First-principles data

When ordered W0.4Mo0.6 (0 1 0) in Fmmm (t_film = 4.4 Å) is calculated with DFT-PBEsol, the DOS within ~0.2 eV of E_F is 1.082 states/eV per atom.
When an ultrathin sheet of niobium diselenide in P6_3/mmc (4-layer-thick film) is calculated with optB88-vdW, the work function φ is 5.72 eV. Experiment gives NbSe2 (P63/mmc) a work function of 5.9 eV.